Simulation summary

CsLiTa2O6 (Pmm2, #25) by DFT (PBEsol) -> crystallographic density Dx 5.575 g/cm^3, ⟨dNN⟩ 1.976 Å, a 3.829 Å, cell parameter along the b axis 7.595 Å, c lattice constant 6.121 Å, mean Cs-site bond distance (CN = 12) 3.351 Å
As (Pm-3m, #221) by MACE-MPA-0 (machine-learned potential) -> atomic volume 20.2 Å^3/atom; vs experiment: As (R-3m): volume 21.53 Å³/atom (diffraction)
Co3Cd4 (C2/m, #12) by DFT (PBE) -> average distance from the Co site to the atoms in its nearest-neighbour shell 2.707 Å
ordered Hf0.25Zr0.75S2 (P1, #1), -2.4% strain along the [100] axis, no transverse cell relaxation by DFT (PBE) -> conduction-band effective mass 0.62 m_0
ordered BiTe0.5Se0.5 (P3m1, #156), uniaxial [1-100] strain of -3% by PET-MAD-S 1.6+D3(BJ) (machine-learned potential) -> strain energy per atom 3.789 meV/atom, uniaxial tensile stress (negative in compression) -1.243 GPa
Sn2CGe (Pmn2_1, #31) by PET-MAD-S 1.6 (machine-learned potential) -> lowest optical-branch frequency at the BZ center (negative for an imaginary mode) 56.51 cm⁻¹
BaSr2Nb3O9 (P4/mmm) by DFT (PBEsol) -> atomic volume 13.2 Å^3/atom
Fe3Co2Ni (P4/mmm) by DFT (PBE) -> density of states within about 0.2 eV of the Fermi energy 1.057 states/eV per atom, electron spin polarization in an energy window around EF -70.10 %, maximum local spin moment 2.824 Bohr magnetons
ordered Mg0.5Zn0.5O (Cm, #8) by PBE+D3(BJ) -> conduction-band effective mass 0.26 m_0
BiSbTe3, isolated sheet, under an in-plane biaxial strain of +4.5% by r2SCAN meta-GGA (remark: doubtful) -> ionization energy 5.64 eV
MgSiNSb (P3m1, #156), uniaxial [0001] strain of +1% by DFT (PBEsol) (remark: doubtful: the gap is so narrow that the bands may be crossed or inverted) -> calculated energy gap 0.02 eV
Ni4B3 (C2/c, #15), (001) plane strained biaxially by -2% by DFT (PBE) -> density of states within about 0.4 eV of the Fermi energy 0.391 states/eV per atom, strain energy per atom 9.361 meV/atom, mean in-plane stress σ∥ (positive = tensile) -9.306 GPa
CuGaSSe (I2_12_12_1, #24) by DFT (PBEsol) -> a 5.427 Å, cell parameter along the b axis 5.458 Å, c lattice constant 10.85 Å, crystallographic density Dx 5.049 g/cm^3, ⟨dNN⟩ 2.318 Å
AsPS3 (C2/m) by PET-OMAD-S+D3(BJ) (machine-learned potential) -> lowest optical-branch frequency at the BZ center (negative for an imaginary mode) 69.27 cm⁻¹
ordered Sc0.5In0.5N (C2/m, #12) by WC (remark: doubtful) -> harmonic mean of the directional hole effective masses 0.705 m_0
W4C3Si5 (Cm, #8) by PET-MAD-S 1.6 (machine-learned potential) -> atomic volume 12.0 Å^3/atom
ordered W0.75Mo0.25O3 (Pmm2, #25), ε_biax = +1.6% in the (001) plane, all other strains zero by PET-MAD-S 1.6 (machine-learned potential) -> lowest optical-branch frequency at the BZ center (negative for an imaginary mode) -229.9 cm⁻¹
GaAl2AsSb2 (Imm2, #44) by DFT-LDA -> harmonic mean of the directional hole effective masses 0.135 m_0, Hill shear modulus 35.61 GPa, aggregate Young's modulus Y (VRH) 89.40 GPa, Poisson's ratio (Hill) 0.255, estimated Vickers hardness (empirical correlation) 5.377 GPa
Rb4HfSe4 (P-43m) by DFT (PBE) -> conduction-band effective mass 0.38 m_0
YAlBN3 (P3m1) by r2SCAN+rVV10 -> lowest optical-branch frequency at the BZ center (negative for an imaginary mode) -232.7 cm⁻¹
TiNiAl2 (P3m1) by EAM (force field) -> C44 22.34 GPa, Poisson's ratio (Hill) 0.338
2H-Si0.5Ge0.5 by WC (remark: doubtful: it includes the strain energy of another functional's geometry) -> heat of formation 0.03 eV/atom
honeycomb Na2IrO3, uniaxial [100] strain of +1.5% by DFT (PBE) -> calculated energy gap 0.00 eV; vs experiment: unstrained Na2IrO3 (monoclinic layered honeycomb, C2/m): band gap 0.34 eV (single crystal, 130 K, angle-integrated photoemission with in-situ potassium deposition)
Pb4Sb2O (I4/mmm) by DFT (PBEsol) (remark: doubtful) -> density of states within about 0.2 eV of the Fermi energy 0.141 states/eV per atom
Sr2SnGeF8 (P4mm, #99) by r2SCAN+SOC (remark: doubtful: it includes the strain energy of another functional's geometry) -> heat of formation -3.25 eV/atom
Ni3Ag3Al2 (Pmm2, #25), (001) plane strained biaxially by -1% by DFT (PBEsol) -> density of states within about 0.2 eV of the Fermi energy 0.542 states/eV per atom
ZnPbF6 (P4/mmm, #123) by PBE+D3(BJ) -> atomic volume 18.4 Å^3/atom; vs experiment: ZnPbF6 (R-3): volume 13.86 Å³/atom (diffraction)
Mg2Cd2Se3Te (P3m1, #156), (0001) plane strained biaxially by +2.4% by SevenNet-0+D3(BJ) (machine-learned potential) -> atomic volume 29.6 Å^3/atom
ordered Hf0.5Ti0.5N (P3m1, #156), uniaxial [1-100] strain of -1% by MACE-MPA-0 (machine-learned potential) -> strain energy per atom 1.187 meV/atom, uniaxial tensile stress (negative in compression) -3.568 GPa
IrCuAl (F-43m) by DFT (PBEsol) -> C44 7.36 GPa, unscreened plasma energy averaged over polarisation directions 4.587 eV, Poisson's ratio (Hill) 0.476, speed of sound (longitudinal, polycrystalline) 4.191 km s⁻¹, transverse acoustic velocity vT in polycrystalline form 0.901 km s⁻¹, θD^el 124.6 K
HfSSe (P3m1, #156) by GW (G0W0 from PBE) -> calculated energy gap 1.25 eV
CoPtNi4Cu2 (P3m1, #156), pressurized to 2.5 GPa by DFT (PBEsol) -> density of states within about 0.4 eV of the Fermi energy 1.212 states/eV per atom, electron spin polarization in an energy window around EF -60.53 %, maximum local spin moment 1.700 Bohr magnetons